First-principles data

Crystal, Space group, Case, Functional, Remark, Result, experiment
Hf3Zr2CN4, I4mm, "(110) surface, 9.1 Å film", DFT (PBEsol), -, density of states within about 0.2 eV of the Fermi level 0.309 states/eV per atom, -
PdF4, Cmce, -, HSE06+D3(BJ), doubtful: it includes the strain energy of another functional's geometry, formation energy -1.05 eV per atom, -
B6Co4O13, I-43m, "substitutional S on the O site (4-fold site), 1 in 26", DFT (r2SCAN), not the ground state, net spin moment of the cell 24 μB; largest spin moment on one atom 2.585 μB, -
AlCu7Y2, P-4m2, "substitutional Fe on the Cu site (site 2 of 5), 1 in 28", r2SCAN+rVV10, doubtful, net spin moment of the cell 2.26 μB, -
cubic Laves phase Ir2Zr, -, -, DFT (r2SCAN), -, volume 16.8 Å³ per atom, volume 16.61 Å³/atom (diffraction)
Hf2Mg2Ti(110) surface, I4/mmm, 6.4 Å film, hybrid DFT (HSE06), -, density of states within about 0.2 eV of the Fermi level 0.912 states/eV per atom, -
AgSe5Sn4, I4/m, -, DFT (r2SCAN), -, density of states within about 0.2 eV of the Fermi level 0.299 states/eV per atom, -
spinel zinc gallate, -, -, DFT (r2SCAN), -, hole mass (harmonic mean over directions) 1.601 m_e, -
Al3GaIn2P6, P3m1, "neutral P vacancy (site 1 of 6), 36-atom cell", MGGAC, doubtful, net spin moment of the cell 1.019 μB, -
AuIr5Zn6, Immm, "neutral Ir vacancy (site 1 of 3), 24-atom cell", EV93, -, density of states within about 0.4 eV of the Fermi level 0.544 states/eV per atom, -
GaHfRu2Sc2, I4/mmm, -, DFT (r2SCAN), -, volume 17.2 Å³ per atom, -
Mg5In2Sn2, C2/m, -, hybrid DFT (HSE06), -, density of states within about 0.2 eV of the Fermi level 0.342 states/eV per atom, -
Au3InSc2, P-3m1, -, mBEEF, -, density of states within about 0.4 eV of the Fermi level 0.466 states/eV per atom, -
Ag3Ga3Mg, R-3, -, PET-OMat-S (machine-learned potential), -, elastic constant C44 16.69 GPa; Poisson's ratio (Hill average) 0.325; longitudinal speed of sound in a polycrystal 3.626 km/s; transverse speed of sound in a polycrystal 1.846 km/s; elastic Debye temperature 227.0 K, -
CaClInO2, C2/m, "neutral In vacancy, 30-atom cell, from the pure elements", DFT (r2SCAN), -, formation energy 8.89 eV, -
Cu3Ni(100) surface, I4/mmm, 7.1 Å film, MEAM (force field), -, surface energy 1.46 J/m², -